First-principles data

Task: estimate the PBE+D3 result for NaAs (space group P4/mmm).
Answer: DOS near E_F (about ±0.2 eV) 0.293 states/eV per atom and mean magnitude of the group velocity on the Fermi surface 11.11 10⁵ m/s

Task: estimate the PBE+D3 result for AlGaO3 (space group R3c) (+2% biaxial strain in the (11-20) plane).
Answer: energy relative to the unstrained structure 9.196 meV/atom and mean in-plane stress (negative in compression) 7.572 GPa

As measured, unstrained WS2 (P63/mmc) has a highest zone-centre phonon of 438.3 cm⁻¹ (powder, 300 K, infrared reflectance).
Task: estimate the optB88-vdW result for 3R-tungsten(IV) sulfide ((101̄0) plane strained biaxially by +1%) (remark: without LO-TO splitting).
Answer: highest optical phonon frequency at Γ 422 1/cm

Q: What does Tersoff (force field) give for ordered Ge₀.₂₅Si₀.₇₅ (space group C2, no. 5) (ε_biax = -4.5% in the (001) plane, all other strains zero)?
A: The energy relative to the unstrained structure is 57.34 meV/atom and the mean in-plane stress (negative in compression) is -10.21 GPa.

Q: What does PBE give for HfMoN₂ (space group P3̄m1, no. 164)?
A: The ρ_calc is 11.38 g/cm³, the average distance from each atom to its closest neighbor is 2.231 angstrom, the length of lattice vector a is 2.963 angstrom, the unit-cell parameter c is 5.805 angstrom and the mean bond length between the Hf site and its 6 nearest neighbours is 2.268 angstrom.

Q: What does LDA give for Sn₆S₅Se (space group Amm2, no. 38)?
A: The formation enthalpy is -0.48 eV atom⁻¹.

Task: estimate the WC result for a 2D slab of zirconium pentatelluride (+1.6% in-plane biaxial strain).
Answer: work function 4.52 eV

Task: estimate the PBE result for dimagnesium nickel tetrahydride (space group Cmmm, no. 65).
Answer: DOS near E_F (about ±0.4 eV) 0.151 states/eV per atom